{"compound": "chalcopyrite AgAlSe2", "space_group": "I-42d", "measured": "band gap = 2.55 eV", "method": "r²SCAN", "calculated energy gap [eV]": 1.78}
{"compound": "Au2AgPdIn2", "space_group": "P-4m2, no. 115", "method": "PET-OMat-S (machine-learned potential)", "cell volume per atom [A^3/atom]": 22.0}
{"compound": "BaCdIn3", "space_group": "I4mm", "method": "r²SCAN", "ρ [g/cm³]": 6.695, "average nearest-neighbor distance [Å]": 3.049, "lattice parameter a [Å]": 4.873, "lattice parameter c [Å]": 12.41, "⟨d⟩ from the Cd site to its 5 NNs [Å]": 2.919}
{"compound": "BeZn3Se2Te2", "space_group": "Pmm2, no. 25", "method": "GGA-PBEsol", "CBM effective mass [mₑ]": 0.12}
{"compound": "K2ThSb2", "space_group": "P-3m1, no. 164", "method": "PET-OMat-S (machine-learned potential)", "cell volume per atom [A^3/atom]": 38.9}
{"compound": "Al2S2Se", "space_group": "C2/m, no. 12", "method": "PET-MAD-S 1.6+D3(BJ) (machine-learned potential)", "cell volume per atom [A^3/atom]": 21.0}
{"compound": "SnGe3Se2STe", "space_group": "Pm, no. 6", "method": "HSEsol", "calculated energy gap [eV]": 0.76}
{"compound": "Zn2PdNi", "space_group": "P4/mmm, no. 123", "method": "GGA-PBEsol", "cell volume per atom [A^3/atom]": 12.7}
{"compound": "YCuOSe", "space_group": "P4/nmm, no. 129", "system": "at 5 GPa", "method": "WC", "lowest q = 0 optical phonon frequency ν_opt (minus sign if imaginary) [1/cm]": 84.39}
{"compound": "Mg2CdZnSe4", "space_group": "Amm2, no. 38", "method": "r²SCAN", "ΔEf [eV per atom]": -1.12}
{"compound": "ZrTi2GeO8", "space_group": "Pmmm", "method": "r²SCAN+SOC", "calculated energy gap [eV]": 1.77}
{"compound": "Hf2Nb2N3", "space_group": "Imm2, no. 44", "method": "r²SCAN", "electrical resistivity at 300 K [μΩ cm]": 49.6}
{"compound": "Mo2CoB2", "space_group": "Immm, no. 71", "system": "biaxially strained by +1% in the (001) plane", "method": "r²SCAN+rVV10", "cell volume per atom [A^3/atom]": 10.2}
{"compound": "CsMg2Hg2As3", "space_group": "Pmmm, no. 47", "method": "HSE", "calculated direct gap Eg,dir [eV]": 0.641}
{"compound": "CaIrSn", "space_group": "P4/nmm, no. 129", "method": "WC", "density of electronic states g(E) within roughly 0.2 eV on either side of the Fermi level [states/eV per atom]": 0.492}
{"compound": "ordered WS0.75Se1.25", "space_group": "P3m1, no. 156", "method": "SCAN+rVV10", "calculated energy gap [eV]": 0.69}